CaHF (calcium hydride fluoride) (P4/nmm)
functional: GAM
calculated smallest direct gap: 2.781 eV

BiF3 (bismuth trifluoride) (P6_3/mmc)
functional: HSE06 hybrid DFT
calculated smallest direct gap: 6.792 eV
median energy of the optical transitions: 9.472 eV

B8AsP3Sb4 (C2)
functional: DFT (PBEsol)
calculated smallest direct gap: 0.877 eV

monoclinic ZrO2 (P21/c), +4.5% shear strain between [100] and [010]
functional: vdW-DF2
calculated smallest direct gap: 3.541 eV
lab value: unstrained ZrO2 (monoclinic, P21/c): smallest direct gap = 5.3 eV (electron energy loss spectroscopy)